Computed values

HSE06 gives ordered AlP0.5Sb0.5 (space group No. 156) a theoretical smallest direct gap of 1.204 eV.
HSE06@PBE predicts that PbCdS2 (space group No. 156) (on the lattice of PbCdSe2) has a theoretical smallest direct gap of 2.377 eV.
HSE06@PBE predicts that Ta2O5 (space group No. 65) has a theoretical smallest direct gap of 4.517 eV. As measured, Ta2O5 (Amm2) has a band gap of 4.0 eV (powder, diffuse reflectance).
HSEsol predicts that MgZn5STe5 (space group No. 156) has a theoretical smallest direct gap of 1.444 eV.
revPBE predicts that MgO has a theoretical smallest direct gap of 4.363 eV. Measurements on it find a band gap of 7.5 eV (cubic).
HSE06 gives K2TaNbO6 (space group No. 160) (-1.5% biaxial strain in the (0001) plane) a theoretical smallest direct gap of 3.539 eV.
PBE predicts that cubic Y2O3 has a theoretical smallest direct gap of 4.153 eV. Experimentally, it has a band gap of 5.6 eV (approximate).
LDA predicts that GeSi2 (space group C2/m) has a theoretical smallest direct gap of 1.038 eV.
r²SCAN gives LiNbS3 (space group No. 161) (-4.5% biaxial strain in the (0001) plane, other dimensions held) a theoretical smallest direct gap of 0.974 eV.
r2SCAN+D3(BJ) gives In2GaAlN4 (space group No. 8) a theoretical smallest direct gap of 1.118 eV.
mBJ predicts that ordered ZnSe0.4Te0.6 (space group No. 160) has a theoretical smallest direct gap of 1.768 eV.
LAK gives BaCaHf2O6 (space group P4/mmm) a theoretical smallest direct gap of 4.799 eV.